Q: What does DFT (PBE) give for Al2CuNi in P4/mmm?
A: The volume is 12.7 Å³ per atom.

Task: estimate the MACE-MPA-0 (machine-learned potential) result for RbCl in Pm-3m (+2.4% biaxial strain in the (110) plane).
Answer: volume 32.7 Å³ per atom
As measured, unstrained RbCl (Fm-3m) has a volume of 35.60 Å³/atom (diffraction).

Q: What does MACE-MPA-0 (machine-learned potential) give for ordered Ge1.5Si1.5N4 in P31c (ε_biax = +2% in the (0001) plane)?
A: The energy relative to the unstrained cell is 10.54 meV/atom and the mean in-plane stress, positive in tension is 7.116 GPa.

Q: What does LDA+U give for Hf3TiO8 in C222 (-1% biaxial strain in the (001) plane)?
A: The mean electron effective mass is 0.84 electron masses.

Q: What does DFT (LDA) give for Co6TaTi in P4/mmm (+1.2% [100] uniaxial strain)?
A: The lattice constant c is 7.002 Å, the density is 11.00 g/cm³, the mean distance to the nearest neighbour is 2.468 Å, the shortest distance from Ti to its first shell of neighbours is 2.455 Å, the longest distance from Ti to its first shell of neighbours is 2.506 Å and the mean transverse strain is -0.418 %.

Q: What does PET-OMat-S+D3(BJ) (machine-learned potential) give for Cd3PbSe4 in Cm?
A: The bulk modulus is 32 GPa.

Task: estimate the DFT (PBE) result for Cd3SSeTe in Cm.
Answer: shortest distance from Te to its first shell of neighbours 2.788 Å and longest distance from Te to its first shell of neighbours 2.868 Å

Q: What does DFT (PBE) give for InGaZnO4 (IGZO) in Imma (relaxed from Imma structure 1) (remark: doubtful: it includes the strain energy of another functional's geometry)?
A: The formation energy is -1.60 eV per atom.

Task: estimate the DFT (LDA) result for ordered CsGeCl1.5Br1.5 in Cm (strained +0.75% in shear between [001] and [010]).
Answer: calculated band gap 0.24 eV

Task: estimate the DFT (r2SCAN) result for LuGaO3 in R3.
Answer: mean electron effective mass 0.35 electron masses

Q: What does rSCAN give for Cd3S2Se in P3m1?
A: The volume is 26.5 Å³ per atom.

Task: estimate the DFT (PBEsol) result for Co2Ag3Cu in P2/m (at 4.5 GPa).
Answer: volume 13.5 Å³ per atom

Q: What does DFT (r2SCAN) give for CuAu-ordered GaAlN2 in P-4m2?
A: The volume is 11.1 Å³ per atom.

Task: estimate the DFT (PBEsol) result for In3Cu5O4 in Cm (-3% biaxial strain in the (010) plane) (remark: doubtful: the average over energy may be far from the value at the Fermi level itself, and can even change the other way).
Answer: density of states within about 0.4 eV of the Fermi level 0.194 states/eV per atom

Q: What does DFT (r2SCAN) give for Zn3Mn in Pm-3m (constrained to the MnNi3 lattice)?
A: The net magnetic moment is 0.59 μB per atom.

Q: What does DFT (PBEsol) give for Cs2AgFeCl6 (cesium silver iron chloride) in P4/mmm?
A: The net magnetic moment is 0.45 μB per atom.

Task: estimate the DFT (PBEsol) result for GaIn5P6 in P31m.
Answer: volume 24.4 Å³ per atom

Q: What does MACE-MPA-0 (machine-learned potential) give for ZnCdMgO3 in Imm2 (-1.5% [100] uniaxial strain)?
A: The energy relative to the unstrained cell is 0.960 meV/atom and the uniaxial stress, positive in tension is -1.502 GPa.

Task: estimate the DFT (PBE) result for NiFeSi2 in P2_1.
Answer: volume 11.1 Å³ per atom

Task: estimate the DFT (PBEsol) result for ordered CdS0.4Se0.6 in C2/m (strained +4.5% in shear between [100] and [010]).
Answer: density of states within about 0.2 eV of the Fermi level 0.133 states/eV per atom, energy relative to the unstrained cell 5.456 meV/atom and shear stress 1.796 GPa

Task: estimate the DFT (PBEsol) result for MgZn3S4 in Cm.
Answer: formation energy -0.96 eV per atom

Q: What does DFT (r2SCAN) give for OII-hafnia (ε_biax = -2.25% in the (100) plane)?
A: The volume is 9.5 Å³ per atom.
In the lab, unstrained HfO2 (P21/c) shows a volume of 11.53 Å³/atom (diffraction).

Task: estimate the rev-vdW-DF2 result for MoReTe4 in C2/m (+2.4% uniaxial strain along [010]) (remark: doubtful).
Answer: energy relative to the unstrained cell 3.044 meV/atom

Task: estimate the BLYP result for CdSiMoO6 in P312 (+2.4% [1-100] uniaxial strain).
Answer: volume 12.2 Å³ per atom